| Crystal | Symmetry | Case | lab value | Method | Calculated energy band gap [eV] |
|---|---|---|---|---|---|
| CuAsS2 | P-4m2 | on the lattice of CuAsSe2 | - | rSCAN | 0.00 |
| HfZr3O8 | P-4m2 | +0.75% biaxial strain in the (100) plane | - | PBE0@PBE | 6.84 |
| CoPdSi | P-62m, No. 189 | spins ferromagnetic | - | GGA-PBEsol | 0.00 |
| orthorhombic lanthanum chromium oxide | - | spins ferromagnetic | LaCrO3 (orthorhombic, Pnma): optical gap 3.4 eV (optical measurement) | GGA-PBE | 0.87 |
| HfZrTi$_{2}$Si$_{4}$ | Pmmm, No. 47 | at 12 GPa | - | GGA-PBEsol | 0.00 |
| NaSbSeTe | - | sheet, -1.2% uniaxial strain along a shortest lattice vector | - | rev-vdW-DF2 | 0.41 |
| SnSSe | C2/m, No. 12 | - | SnSSe (alloy, P-3m1): band gap 1.59 eV (nanostructure, diffuse reflectance) | HSE06@PBE | 1.46 |
| PtNi$_{3}$AuZn$_{3}$ | P-4m2, No. 115 | +1.6% biaxial strain in the (100) plane | - | GGA-PBE | 0.00 |